Simulation summary

formula & symmetry & case & functional & result & expt. \\
\hline
rubidium hexachlorotellurate(IV) & Fm-3m, cubic & - & DFT-LDA & shear modulus (Hill average) 10.42 GPa; Young's modulus (Hill average) 27.05 GPa; elastic constant C11 32.53 GPa; elastic constant C12 17.23 GPa; elastic constant C44 12.81 GPa & - \\
Sr2HfZrO6 & I4/m & - & SevenNet-0 (machine-learned potential) & volume 14.2 Å³/atom & - \\
ordered In0.5Ga0.375Al0.125N & P-4, tetragonal & +1% equibiaxial strain in (001) & GGA-PBEsol & volume 13.3 Å³/atom & - \\
tetragonal SrTiO3 & I4/mcm & - & SevenNet-0 (machine-learned potential) & volume 12.3 Å³/atom & volume 11.84 Å³/atom (diffraction) \\
InS & - & sheet & GGA-PBE & lowest optical phonon at the zone centre (negative if imaginary) 42.84 cm⁻¹ & - \\
tin antimonide & Pmna, orthorhombic & -1% equibiaxial strain in (001) & SevenNet-l3i5 (machine-learned potential) & volume 28.6 Å³/atom & unstrained SnSb (Fm-3m): volume 28.79 Å³/atom (diffraction) \\
chromic anhydride & Ama2, orthorhombic & +1.6% equibiaxial strain in (010) & GW (G₀W₀@PBEsol) & calculated band gap 4.03 eV & unstrained CrO3 (Ama2): optical gap 2.0 eV (crystalline) \\
Mn2FeCo & P4mm, tetragonal & -0.75% equibiaxial strain in (110) & MEAM (force field) & energy relative to the unstrained cell 1.289 meV/atom; mean in-plane stress, positive in tension -2.371 GPa & - \\
AgCuAl2 & Pmm2, orthorhombic & - & LAK & density of states within about 0.2 eV of the Fermi level 0.217 states/eV per atom; mean Fermi velocity 8.839 10⁵ m/s & - \\
omeiite (OsAs2) & Pnnm & +1% biaxial strain in the (010) plane & DFT-LDA & energy relative to the unstrained cell 4.222 meV/atom; mean in-plane stress, positive in tension 3.877 GPa & - \\
BaPbTi2O6 & I4mm, tetragonal & -1% equibiaxial strain in (110) & GGA-PBE & static dielectric constant 42.7 & - \\
Pt2O & P-3m1, trigonal & - & GGA-PBE & mean Fermi velocity 2.968 10⁵ m/s; Drude plasma energy (along c) 1.386 eV; resistivity times mean free path, ρλ (mean over directions) 51.77 10⁻¹⁶ Ω m²; resistivity times mean free path, ρλ (in the basal plane) 43.02 10⁻¹⁶ Ω m²; resistivity times mean free path, ρλ (along c) 87.19 10⁻¹⁶ Ω m² & - \\